DFT results

crystal  symmetry  functional  remark  transverse speed of sound in a polycrystal [km/s]  elastic Debye temperature [K]  observed
ordered Ba2Se0.5S2.5  Cm  PBEsol  -  1.905  207.6  -
HfO6SnZn2  P21/c  PBEsol  -  3.300  491.9  -
Mg6S2SeTe3  Cm  PBEsol  -  2.039  224.3  -
AlCuHg2S2Se2  Fmm2  PBEsol  -  1.794  211.3  -
MgO6Sb2  C2/m  HSE06  -  3.026  435.9  -
Cu2O3Si  Cmc21  r2SCAN  doubtful  2.280  324.8  -
Na2SSe3SnZr  Pm  SevenNet-l3i5 (machine-learned potential)  -  1.934  219.2  -
ordered In0.75Al0.25Sb0.25P0.75  Pm  PBEsol  -  2.461  276.2  -
In5GaP6  P-4m2  PBEsol  -  2.712  310.1  -
Br2LiO4Sb3  Amm2  PBEsol  -  2.232  286.7  -
C3CdN6Sr2  C2/m  PET-OMAD-S (machine-learned potential)  -  2.135  288.6  -
InAl2GaP2Bi2  Amm2  PET-OMat-S (machine-learned potential)  -  2.132  233.0  -
C2Co4CuFeSc2  I4/mmm  PBEsol  -  3.695  555.1  -
F4SSe3Zn4  P1  PET-MAD-S 1.6+D3(BJ) (machine-learned potential)  -  1.639  200.2  -
ordered Sc0.25In0.5Al0.25N  P2/m  PBEsol  -  4.216  623.1  -
ordered Mg0.5Hg0.25Zn0.25Te0.5Se0.5  Pmm2  PET-OMat-S (machine-learned potential)  -  1.765  189.1  -
KSTl  P21/m  PBEsol  -  1.393  147.8  -
VCr  Pm-3m  PET-OMAD-S (machine-learned potential)  -  2.258  334.2  -
Al2PAs  R3m  PBEsol  -  3.731  443.7  -
Mg2CdZnSe2S2  Cm  SevenNet-0 (machine-learned potential)  -  2.201  252.1  -
AlB4N5  R3m  PBEsol  -  8.373  1457  -
Al5N2P3  R3m  HSE03  -  4.726  620.5  -
Ag6AuCu2Sn3  C2/m  r2SCAN  -  1.503  193.6  -
WPd2  Immm  HSE06  -  2.831  384.7  -
Mo2NbNi3Ti6  Cmmm  PET-OMat-S (machine-learned potential)  -  2.421  329.7  -
ordered SrIrZn1.5Cd0.5  Pm  MACE-MPA-0 (machine-learned potential)  -  1.576  183.0  -
Ag2CuTe4V  P-42m  r2SCAN  -  1.398  149.2  -
CoSi  C2/m  r2SCAN  -  2.855  420.5  CoSi (P213): Debye temperature 625 K (single crystal, from elastic constants, from measured low-temperature elastic constants)
BeCu2GeTe2Se2  C2  PBEsol  -  2.314  272.9  -
ordered Sc2Hf0.5Zr0.5In  I4/mmm  MACE-MPA-0 (machine-learned potential)  -  2.606  303.5  -
Cd2Hg4SSe2Te3  P1  Stillinger-Weber (force field)  -  1.623  174.0  -
In4Pd3Pt5  P-1  SevenNet-0 (machine-learned potential)  -  1.463  191.2  -